We ran HSE06@PBE on α-Ga4GeO8 (C2/m) (+2.25% shear strain between [010] and [001]) and found that its theoretical bandgap is 4.08 eV. When In2PAs (P3m1) is calculated with DFT (PBEsol), the Voigt–Reuss–Hill shear modulus is 28.41 GPa, the E_Hill is 73.67 GPa, the elastic tensor component C11 is 101.5 GPa, the elastic tensor component C12 is 45.00 GPa, the elastic tensor component C13 is 33.11 GPa and the elastic tensor component C33 is 117.8 GPa. When FeB-type zirconium monosilicide is calculated with DFT (PBEsol), the electronic density of states near the Fermi level (within about 0.2 eV) is 0.257 states/eV per atom. When Janus SnSSe (P3m1) is calculated with DFT (LDA) (remark: without LO-TO splitting), the highest-frequency Γ mode without LO–TO splitting is 310 cm⁻¹. We ran DFT (PBEsol) on Nb2TaN3 (R32) ((0001) biaxial strain, ε = -2%) and found that its wavenumber of the lowest-lying optical phonon at the Brillouin zone centre (negative if imaginary) is 254.2 cm⁻¹. We ran DFT (PBEsol) on TaSi5Ge6 (C2) (remark: doubtful) and found that its electronic density of states near the Fermi level (within about 0.4 eV) is 0.291 states/eV per atom. We ran DFT (PBE) on NbZrHf2O8 (R3m) and found that its volume per atom is 10.9 Å³/atom. We ran rev-vdW-DF2 on hexagonal boron nitride and found that its elastic tensor component C33 is 36.21 GPa and its elastic tensor component C44 is 3.93 GPa. Experiment gives it a C33 of 27.6 GPa (hexagonal layered, Brillouin scattering) and a C44 of 6.2 GPa (hexagonal, Raman spectroscopy).